{"formula": "face-centered cubic Rb", "xc": "r²SCAN+rVV10", "theoretical density [g/cm³]": 1.54, "cohesion energy [eV atom⁻¹]": 0.83, "DOS(EF) [per eV per atom]": 0.832, "measured": "Rb (Im-3m): cohesive energy 0.86 eV per atom (with the zero-point energy taken out); Rb (bc cubic, Im-3m): density 1.53 g/cm³ (293 K)"}
{"formula": "Zr2Al3C4", "sg": "P63/mmc, hexagonal", "xc": "r²SCAN+rVV10", "E_form [eV atom⁻¹]": -0.63}
{"formula": "Ag2Ga2Te3S", "sg": "C2", "case": "Zn on Ga's site", "xc": "the study of a defect (r²SCAN+rVV10, against HSE06's band edges)", "defect formation energy for a midgap Fermi level, minimized over the allowed atomic chemical potentials [eV]": 0.51}
{"formula": "CaInI3", "sg": "Cmcm, orthorhombic", "xc": "HSEsol", "volume per atom [Å³ per atom]": 38.2}
{"formula": "rhombohedral Bi2Te3", "sg": "R-3m", "xc": "HSE", "calculated minimum direct energy gap [eV]": 0.87, "calculated band-gap energy (incl. SOC) [eV]": 0.08, "measured": "smallest direct gap 0.18 eV, band gap 0.13 eV (tetradymite-type, 300 K)"}
{"formula": "YFe(BO3)2", "sg": "R-3, rhombohedral", "xc": "HSE", "maximum local magnetic moment [μB]": 4.12, "magnetisation μ0M [T]": 0.00, "energy advantage of parallel spin alignment over the best alternative arrangement [meV per magnetic atom]": -4}
{"formula": "(100) β-AgVO3 surface", "sg": "Cm, monoclinic", "xc": "HSE06, as a correction to r²SCAN+rVV10", "HSE06 ionization potential [eV]": 7.32, "electron affinity (EA) from the HSE06 hybrid functional [eV]": 4.59}
{"formula": "Ba3Nb2O7", "sg": "I4/mmm, tetragonal", "xc": "r²SCAN+rVV10", "volume per atom [Å³ per atom]": 15.0}
{"formula": "Ca11Fe2N10", "sg": "Cm, monoclinic", "xc": "r²SCAN", "B0 [GPa]": 59}
{"formula": "Sr2Al6O11", "sg": "Pnnm, orthorhombic", "case": "point defect Zn_i", "xc": "r²SCAN, against HSE06's band edges", "donor energy level below the bottom of the conduction band [eV]": 2.22, "acceptor ionisation energy (EA − EV) [eV]": 5.59, "trap depth of the deepest defect level, relative to the nearest band edge [eV]": 2.22}
{"formula": "He2Ba2CuScO4", "sg": "P4/mmm, tetragonal", "xc": "r²SCAN", "net magnetization [μ_B/atom]": 0.00}
{"formula": "beta-VTeO4", "sg": "P21/c, monoclinic", "xc": "HSE", "calculated minimum direct energy gap [eV]": 3.67, "theoretical density [g/cm³]": 4.73, "formation energy ΔEcp relative to the most competing phases [meV per atom]": -24}
{"formula": "Y2NiIn8", "sg": "P4/mmm, tetragonal", "xc": "r²SCAN", "volume per atom [Å³ per atom]": 23.0}
{"formula": "CaNi5Zn7", "sg": "Imm2, orthorhombic", "xc": "r²SCAN", "volume per atom [Å³ per atom]": 13.5}
{"formula": "(112) SrAgSn3 surface", "sg": "I4mm, tetragonal", "xc": "the study of adsorption in HSE06 (starting from r²SCAN+rVV10's structures)", "remark": "on one of two sides that nearly tie", "adsorption energy E_ads of COOH calculated with the HSE06 hybrid functional [eV]": -0.74, "HSE06 adsorption energy difference (COOH minus HCOO) [eV]": 0.965}
{"formula": "SbAsS3", "sg": "Pnma", "xc": "an optimally tuned hybrid (PBE-based, with a spin-orbit correction)", "calculated Eg^dir − Eg (optimally tuned hybrid) [eV]": 0.15}
{"formula": "Ca2Ge3O8", "sg": "C2/m", "xc": "G0W0 with the Bethe-Salpeter equation (from r²SCAN)", "remark": "estimated for the indirect exciton, with the direct one at 5.76 eV", "calculated optical band gap (G0W0-BSE) [eV]": 5.42}
{"formula": "Lu3TaO7", "sg": "C2221", "case": "W on Lu's site", "xc": "the study of a defect in HSE06 (with r²SCAN's lattice and size correction)", "HSE06 donor ionization energy [eV]": 1.45, "HSE06 defect acceptor level above the VBM [eV]": 3.67, "HSE06 energy separation between the deepest defect level and the nearest band edge [eV]": 2.37}
{"formula": "(111) Tl2BiSbTe4 surface", "sg": "P2/m, monoclinic", "xc": "r²SCAN+rVV10", "IP [eV]": 4.60}
{"formula": "PdGeS3", "sg": "C2/m, monoclinic", "case": "point defect Ge_S", "xc": "the study of a defect (r²SCAN+rVV10, against HSE06's band edges)", "defect formation energy for a midgap Fermi level, minimized over the allowed atomic chemical potentials [eV]": 2.11}
{"formula": "(0001) Ag3Sn3Se8 surface", "sg": "R-3m, rhombohedral", "xc": "r²SCAN+rVV10", "E_vac − EF [eV]": 5.22}
{"formula": "Ti2B", "sg": "R-3m", "xc": "r²SCAN", "theoretical density [g/cm³]": 4.14, "cohesion energy [eV atom⁻¹]": 5.50, "DOS(EF) [per eV per atom]": 0.84}
{"formula": "(001) Sc2ZrN3 surface", "sg": "I4/mmm, tetragonal", "xc": "r²SCAN", "remark": "on (001), with the saddle 0.05 eV below the gas", "r2SCAN E_act for surface dissociation of NH3 (gas-phase initial state) [eV]": 0.00}
{"formula": "Ba2CuO2Cl", "sg": "R-3m, rhombohedral", "xc": "r²SCAN", "E_form [eV atom⁻¹]": -2.36}
{"formula": "(10-2) MgInF5 surface", "sg": "C2/c, monoclinic", "xc": "r²SCAN", "IP [eV]": 8.76}
{"formula": "Hg4CdTeSe4", "sg": "R3m, rhombohedral", "xc": "r²SCAN+rVV10", "volume per atom [Å³ per atom]": 30.0}
{"formula": "ZrSi2-type HfSi2", "xc": "GGA-PBEsol", "E_form [eV atom⁻¹]": -0.66}
{"formula": "Ca5UN5", "sg": "C2/m, monoclinic", "xc": "r²SCAN+rVV10", "shear modulus of elasticity [GPa]": 70, "Young modulus [GPa]": 173}
{"formula": "CdPbSbP", "sg": "Cc, monoclinic", "xc": "r²SCAN+rVV10", "E_form [eV atom⁻¹]": 0.06}
{"formula": "Cd5Te4Se", "sg": "P3m1", "case": "interstitial B", "xc": "r²SCAN+rVV10", "remark": "with one Cd atom pushed out of its site, may include the filling of a band", "Eb of one added B atom [eV]": -3.51}
{"formula": "CsAsSe3", "sg": "P21", "case": "(001) surface", "xc": "r²SCAN", "remark": "on (001), next to Se", "adsorption energy ΔE_ads of H2 dissociated into neighboring fragments, calculated with r2SCAN [eV]": 0.35}
{"formula": "KMgAsO4", "sg": "R-3", "xc": "RPA on RPBE's orbitals, for r²SCAN's lowest face", "surface energy in the random phase approximation [J m⁻²]": 0.23}